Rb2FBr (#127), +1% [100] uniaxial strain by PBE+D3(BJ) (remark: doubtful) => orientationally averaged effective hole mass (harmonic average) 1.127 m₀
Pb2SrHfO6 (Fm-3m) by revPBE => density of states within about 0.2 eV of the Fermi energy 1.340 states/eV per atom
Al3B5N8 (Pmm2) by DFT-PBEsol (remark: doubtful: it includes the strain energy of another functional's geometry) => formation energy per atom -0.88 eV per atom
CaLuScTe2Se2 (P2/m) by DFT-HSE06 => theoretical electronic band gap 1.31 eV
HfSiO4 (#119), -0.75% (001) biaxial strain by RPBE => theoretical electronic band gap 3.92 eV [measured: unstrained HfSiO4 (amorphous): band gap = 6.0 eV]
GaN (gallium nitride) by DFT-PBEsol => average volume per atom 11.8 Å3/atom [measured: volume = 11.52 Å³/atom (diffraction)]
Ba2ZrPbO6 (barium zirconium lead oxide) (#123), -1.2% (001) biaxial strain by SevenNet-l3i5 (machine-learned potential) => E(ε) − E(0) 4.004 meV atom⁻¹, mean biaxial stress (tension positive) -3.438 GPa
TaSi3C2Ge2 (#6), under uniaxial strain of +1.6% in the [100] direction, other dimensions fixed by DFT-PBEsol => density of states within about 0.2 eV of the Fermi energy 0.185 states/eV per atom
AlPO4 (I-4), +2% biaxial strain in the (001) plane by r2SCAN+D4 => theoretical electronic band gap 6.40 eV [measured: unstrained AlPO4 (phase not stated): optical gap = 8.1 eV]
Ga3AlN4 (gallium aluminum nitride) (#156) by r2SCAN+rVV10 => theoretical lowest direct band-gap energy E_dir 2.801 eV [measured: Ga3AlN4 (alloy, P63mc): band gap = 3.95 eV (film, 106 nm, 300 K, spectroscopic ellipsometry)]
WMoSe2Te2 (#187) by DFT-PBE (remark: doubtful: it includes the strain energy of another functional's geometry) => formation energy per atom -0.30 eV per atom
Sn5S3Se7 (#8), +2.4% equibiaxial strain in (010), other strain components zero by PBE+D3(BJ) => average electron effective mass 0.35 m₀
YZrRh4 (F-43m), at 15 GPa by r2SCAN+rVV10 => theoretical electronic band gap 0.00 eV
MnLi (Pm-3m) by DFT-PBE (remark: doubtful) => density of states within about 0.4 eV of the Fermi energy 1.069 states/eV per atom
Ti3Co3Ge2Si (#174) by DFT-PBE => density of states within about 0.2 eV of the Fermi energy 0.776 states/eV per atom
TiWMo2Se6Te2 (#8), +1% equibiaxial strain in (100), other strain components zero by optB88-vdW => density of states within about 0.4 eV of the Fermi energy 0.348 states/eV per atom